Computed values

compound	symmetry	system	functional	remark	result	experiment
orthorhombic CoCu3Ni2	Pmmm	-3% uniaxial strain along [010], other dimensions held	PBE	-	mean distance to the nearest neighbour 2.472 Å; shortest distance from Cu to its first shell of neighbours 2.497 Å; longest distance from Cu to its first shell of neighbours 2.605 Å	-
cubic O3SnZr	Pm-3m	started as Pm-3m	PBEsol	-	volume 14.1 Å³/atom	-
AuAlSe2	P3m1	-	MACE-MPA-0 (machine-learned potential)	-	elastic constant C44 6.70 GPa	-
VNb2TaO8	Cmm2	-1.5% biaxial strain in the (001) plane	PBEsol	-	magnetic moment 0.28 μB/atom	-
rhombohedral Al4As2Ga3P5	R3m	-	PBEsol	-	density 3.509 g/cm³; mean distance to the nearest neighbour 2.379 Å; lattice constant a 3.904 Å; lattice constant c 66.89 Å; mean distance from the Al site to its 4 nearest neighbours 2.379 Å	-
tetragonal BiBr2F2Na	P4mm	-	SevenNet-l3i5 (machine-learned potential)	without LO-TO splitting	highest zone-center phonon 263 cm-1	-
rhombohedral ordered LiTa0.5Nb0.5O3	R3	+2% biaxial strain in the (0001) plane, other dimensions held	PBEsol	-	electron effective mass 1.21 m_e	-
tetragonal lead indium niobate	P4/mmm	-	PBE	doubtful	hole mass (harmonic mean over directions) 0.721 m_e	-
monoclinic NbPt3S6Se2	P2/m	-2% biaxial strain in the (100) plane	PBE+D3(BJ)	doubtful	density of states within about 0.4 eV of the Fermi level 0.349 states/eV per atom; energy relative to the unstrained cell 6.599 meV/atom	-
Bi2Te3	R-3m	+1.5% biaxial strain in the (0001) plane, other dimensions held	PBE+D3(BJ)	-	energy relative to the unstrained cell 3.732 meV/atom; mean in-plane stress, positive in tension 1.288 GPa	-
rhombohedral antimony triiodide	R-3	+3% biaxial strain in the (0001) plane	PET-MAD-S 1.6+D3(BJ) (machine-learned potential)	-	volume 42.5 Å³/atom	unstrained SbI3 (R-3): volume = 42.20 Å³/atom (diffraction)
cubic BaZrO3	Pm-3m	started as Amm2	PBEsol	-	static dielectric constant 74.6	static permittivity = 43 (cubic perovskite)
ferroelectric LiNbO3	R3c	-2% uniaxial strain along [1-100]	PBEsol	without LO-TO splitting	highest zone-center phonon 879 cm-1	unstrained LiNbO3 (R-3): highest zone-centre phonon = 738 cm⁻¹ (powder, Raman scattering)
ordered Zr0.5Ti0.5SSe	-	two-dimensional structure, +0.5% uniaxial strain along a shortest lattice vector	r2SCAN	-	electron affinity 5.47 eV	-
rhombohedral ordered Mg0.5Zn0.5GeO3	R3	-0.8% uniaxial strain along [0001]	PBEsol	-	calculated smallest direct gap 3.051 eV	-
Bi2MnSe4	-	two-dimensional structure	r2SCAN	-	largest spin moment on one atom 4.332 μB	-